DFT results

PBEsol+DMFT gives B2 MnPd (space group Pm-3m) (-1% (111) biaxial strain) (remark: not the ground state) a theoretical energy gap of 0.0 eV. Measurements on unstrained MnPd (P4/mmm) find a band gap of 0 eV (metallic, no gap).

r²SCAN gives Zr3Sc3Rh4In6 (space group Amm2) a DOS near E_F (about ±0.4 eV) of 0.553 states/eV per atom.

HSE06 predicts that 15R-ZnS (space group R3m) (strained +0.75% in shear between [1-100] and [11-20]) has a theoretical energy gap of 3.4 eV. In experiments on unstrained ZnS (β, F-43m), the band gap is 3.54 eV (300 K).

HSE06 gives orthorhombic InVO4 (+1% (001) biaxial strain) a CBM effective mass of 2.09 m_e.

HSE06+D3 gives Hf2Sn2S5Se3 (space group P3m1) a cell volume per atom of 24 Å^3/atom.

vdW-DF-cx predicts that ScSeF (space group C2/m) (remark: doubtful) has a CBM effective mass of 0.97 m_e.

PBEsol gives Y4PdAu2Zn intermetallic (space group R-3m) a cell volume per atom of 22 Å^3/atom.

PBEsol gives WMo2Ni2 intermetallic (space group I4mm) (uniaxially strained by -0.8% along [001]) a theoretical energy gap of 0.0 eV.

rev-vdW-DF2 gives ordered Mo0.75W0.25O3 (space group Cm) a ΔE_f of -2.1 eV atom⁻¹.

r2SCAN+D3(BJ) predicts that C17H22B10 (space group P-1) (at 1.5 GPa) has a theoretical lowest direct bandgap of 2.115 eV.

RPA@PBEsol gives Ti2CoAl2 intermetallic (space group R3m) (remark: doubtful: it includes the strain energy of another functional's geometry) a ΔE_f of -0.1 eV atom⁻¹.

r²SCAN predicts that Al2SiO5 (space group Pnnm) (at 4 GPa) has a lattice constant a of 7.698 Å, a lattice parameter b of 7.833 Å, a c-axis lattice parameter of 5.529 Å, a mass density of 3.229 g/cm3, a nearest-neighbor distance averaged over all atoms of 1.693 Å and a shortest Al–neighbor distance in the first coordination shell of 1.802 Å. In the lab, Al2SiO5 (Pnnm) shows a = 7.792, b = 7.896, c = 5.553 Å (back-reflection Weissenberg X-ray, on the paper's own axes). In the lab, Al2SiO5 (andalusite, Pnnm) at ambient pressure shows a density of 3.15 g/cm³ (specific gravity of mineral).

LDA gives LuCoAl4 intermetallic (space group Cmcm) (remark: doubtful: it includes the strain energy of another functional's geometry) a ΔE_f of -0.5 eV atom⁻¹.

PET-MAD-S 1.6 (machine-learned potential) predicts that Bi2AlS4I (space group C2/m) (+1% (001) biaxial strain) has a strain energy of 1.278 meV/atom and an average in-plane stress (tensile positive) of 0.774 GPa.

HSE06 gives Nb10Si7 (space group P-31m) (remark: without LO-TO splitting) a maximum zone-center phonon frequency (no LO-TO splitting) of 448 1/cm.

HSE06 gives HfTi2PdNi3P4 (space group Pm) (at 2 GPa) a cell volume per atom of 14 Å^3/atom.

r²SCAN predicts that LiAgAlInS4 (space group I-4) has a m_h* (harmonic average over directions) of 1.577 m_e.

PBEsol gives Pd7In intermetallic (space group I4/mmm) (uniaxially strained by -3% along [001]) a DOS near E_F (about ±0.2 eV) of 1.283 states/eV per atom and a tension-positive uniaxial stress of -2.317 GPa.

PBEsol+DMFT predicts that calcium manganese iodide (Ca2MnI6) (space group P-31m) (at 2 GPa) has a largest local d moment surviving at long times in the paramagnet of 4.860 μ_B and a largest instantaneous d-electron local moment of 4.874 μ_B.

PBEsol predicts that barium ruthenium platinum oxide (BaRuPtO6) (space group P-31m) has a ΔE_f of -1.4 eV atom⁻¹.

r²SCAN predicts that Co5CuTi6 intermetallic (space group Cmmm) (+2% biaxial (100) strain at constant perpendicular cell length) has a theoretical energy gap of 0.0 eV.

r2SCAN+rVV10 gives Ge2MnTe4 (space group R-3m) a DOS near E_F (about ±0.2 eV) of 0.417 states/eV per atom, a spin polarization P close to the Fermi level of 59.36 % and a maximum local spin moment of 3.896 μ_B.

PBEsol predicts that Cd3Zn2STe4 (space group R3m) has a ΔE_f of -0.4 eV atom⁻¹.

r²SCAN predicts that BaSr2Mg3O6 (space group C2) has a m_h* (harmonic average over directions) of 2.897 m_e.

PBEsol gives Sc4RhAu2Ga intermetallic (space group R-3m) a bulk modulus B of 115 GPa.

SOGGA predicts that ZrTiTa2Si4Ge4 (space group Pmm2) has a DOS near E_F (about ±0.4 eV) of 0.513 states/eV per atom.

r²SCAN predicts that nickel copper antimonide (Ni2CuSb) (space group P4/mmm) has a Debye temperature (elastic) of 345.4 K.

HSE06 gives Hf3Nb3Ir2 intermetallic (space group Pmm2) (remark: without LO-TO splitting) a maximum zone-center phonon frequency (no LO-TO splitting) of 289 1/cm.

PBE0 predicts that γ-MgH2 (space group Pbcn) has a theoretical energy gap of 5.5 eV.

r²SCAN predicts that Au4Ag3CdIn intermetallic (space group P-1) (ordered P-1 structure with 67% unlike-atom pairs) has a DOS near E_F (about ±0.4 eV) of 0.273 states/eV per atom and an energy relative to the Cm ordering of -0.415 meV/atom.

PBEsol gives C49 ZrSi2 (at 20 GPa) a cell volume per atom of 14 Å^3/atom. In experiments on ZrSi2 (Cmcm) at ambient pressure, the volume is 16.79 Å³/atom (diffraction).

LDA gives Ne (space group P63/mmc) (at 8 GPa) a cell volume per atom of 10 Å^3/atom.